Simulation summary

MoRh2 (space group P63/mmc)
functional: PBEsol
remark: without LO-TO splitting
highest zone-center phonon: 238 cm-1

rhombohedral bismuth triselenide, uniaxial strain ∥ [11-20]: -1.2%
functional: r2SCAN+D3(BJ)
remark: without LO-TO splitting
highest zone-center phonon: 186 cm-1
measured: unstrained Bi2Se3 (R-3m): highest zone-centre phonon 173 cm⁻¹ (Raman)

Mo2SiP (space group No. 99)
functional: HSE06
remark: without LO-TO splitting
highest zone-center phonon: 388 cm-1

Y2PdCuAl4 (space group Amm2)
functional: PET-MAD-S 1.6 (machine-learned potential)
remark: without LO-TO splitting
highest zone-center phonon: 355 cm-1

BaIrSiO6 (space group No. 149), uniaxial strain ∥ [11-20]: -2%
functional: PBEsol
remark: doubtful; without LO-TO splitting
highest zone-center phonon: 738 cm-1

SnGe (space group No. 164), at 2 GPa
functional: PBEsol
remark: without LO-TO splitting
highest zone-center phonon: 239 cm-1

Si2GeGa (space group No. 8)
functional: HSE06
remark: without LO-TO splitting
highest zone-center phonon: 432 cm-1

BaSr3Au4Sb4 (space group No. 12)
functional: PET-OMat-S (machine-learned potential)
remark: without LO-TO splitting
highest zone-center phonon: 151 cm-1

In4GeP2S (space group No. 121)
functional: r²SCAN
remark: without LO-TO splitting
highest zone-center phonon: 316 cm-1

MoTiSe2Te2 (space group No. 10)
functional: r2SCAN+rVV10
remark: without LO-TO splitting
highest zone-center phonon: 302 cm-1

BeHgS2 (space group Cm)
functional: r²SCAN
remark: without LO-TO splitting
highest zone-center phonon: 548 cm-1

CoAl7 (space group Fm-3m)
functional: PBEsol
remark: without LO-TO splitting
highest zone-center phonon: 398 cm-1

CdZnSi2SbP3 (space group No. 1), at 8 GPa
functional: HSE06
remark: without LO-TO splitting
highest zone-center phonon: 542 cm-1

Na3LiH4Te4 (space group No. 1)
functional: r²SCAN
remark: doubtful; without LO-TO splitting
highest zone-center phonon: 2095 cm-1

B-Nb2O5 (space group C2/c)
functional: PBEsol
remark: without LO-TO splitting
highest zone-center phonon: 922 cm-1
measured: highest zone-centre phonon 935 cm⁻¹ (B, 298 K)

NbVAu2 (space group No. 123)
functional: r²SCAN
remark: without LO-TO splitting
highest zone-center phonon: 201 cm-1

MgZn4SSe4 (space group I-4m2), -1% uniaxial strain along [001]
functional: PBEsol
remark: without LO-TO splitting
highest zone-center phonon: 341 cm-1

Au2HgSiS3Te (space group No. 8), +2.25% biaxial strain in (001), no Poisson relaxation
functional: PBEsol
remark: without LO-TO splitting
highest zone-center phonon: 488 cm-1

ZrPt8 (space group No. 139), fixed WPt8 cell
functional: PET-OMat-S (machine-learned potential)
remark: without LO-TO splitting
highest zone-center phonon: 211 cm-1

Zn4OTe3 (space group P-43m), +1.5% biaxial strain in the (001) plane
functional: r²SCAN
remark: without LO-TO splitting
highest zone-center phonon: 327 cm-1

Ti4PtCu (space group No. 123), fixed Ti4PtAg cell
functional: PET-OMat-S (machine-learned potential)
remark: without LO-TO splitting
highest zone-center phonon: 270 cm-1

Mg2Cd4SeTe5 (space group No. 156)
functional: GAM
remark: without LO-TO splitting
highest zone-center phonon: 264 cm-1

GePb3C3Sn (space group No. 38)
functional: PET-OMat-S (machine-learned potential)
remark: without LO-TO splitting
highest zone-center phonon: 450 cm-1

Sn5SSe2Te2 (space group R3m)
functional: PBEsol
remark: without LO-TO splitting
highest zone-center phonon: 193 cm-1